- Sc2La2Ge2N (I4/mmm): HSE mean density of states in a window of roughly ±0.4 eV centred on E_F 0.491 states/eV per atom
- AlCd2AgTe4 (I-42m): r²SCAN volume per atom 32.9 Å³/atom
- AgV2O6 (100) (P-1), 10.4 Å slab: GGA-PBEsol average nearest-neighbor distance ⟨d_NN⟩ 1.736 Å, vertical distance between the film's topmost and bottommost nuclei 8.963 Å, minimum interatomic distance 1.656 Å
- GeBi4S7 (Cm), neutral S_i defect, 36-atom supercell, referenced to the pure elements: rVV10 ΔE_f 0.84 eV
- Ni4Rh (110) (I4/m), 11.9 Å slab: DFT-LDA vacuum work function 4.28 eV
- Fe2USi2 (100) (I4/mmm), 3.9 Å slab: DFT-LDA (remark: doubtful: it includes the strain energy of another functional's geometry) γ_surf 2.01 J m-2
- Th2N2Se (11-20) (P-3m1), 6.0 Å slab: GGA-PBEsol calculated band-gap energy 1.30 eV
- Al2ScB6 (P6/mmm), neutral Al_B defect, supercell of 54 atoms: HSE12s mean density of states in a window of roughly ±0.4 eV centred on E_F 0.138 states/eV per atom
- TiSe2 (Pca21): sX-LDA calculated band-gap energy 0.59 eV; vs lab value: TiSe2 (1T, normal state (1x1x1), P-3m1): band gap 0.08 eV (300 K, ARPES)
- Al2Ir6B, (111) thin film, about 9 Å thick, orientation given in the ordered crystal's axes, with indium in place of the outermost aluminum: r²SCAN mean density of states in a window of roughly ±0.2 eV centred on E_F 0.816 states/eV per atom
- Al2Bi2SrO7 (R32), Sn_Bi defect, substitution level 1/8: DFT-LDA net magnetic moment of the simulation cell (spin only) 1 μ_B, highest spin moment of any atom 0.350 μ_B
- Y2C3N6 (P-1), Cr_Y defect, substitution level 1/6: PBEsol+DMFT largest local d moment surviving at long times in the paramagnet 3.018 μ_B, max. d-shell μ_inst 3.184 μ_B
- HfCs2BrI5 (I4mm), neutral I_Hf defect, 36-atom supercell, referenced to the pure elements: GGA-PBEsol ΔE_f 6.08 eV
- CdZnSSe (Pmm2), Ga substituting for Zn (site 2 of 3), 1 in 6: PET-OMat-S (machine-learned potential) ΔE_sub 1.02 eV
- double perovskite OsYBa2O6 (110), 8.8 Å slab: GGA-PBEsol (remark: not the ground state) mean density of states in a window of roughly ±0.2 eV centred on E_F 0.387 states/eV per atom, spin polarisation of the electronic states near the Fermi level -11.26 %, highest spin moment of any atom 0.974 μ_B
- Hf4AlP (P4/mcc), (101) surface, 6.1 Å film: PET-OMAD-S (machine-learned potential) γ_surf 1.94 J m-2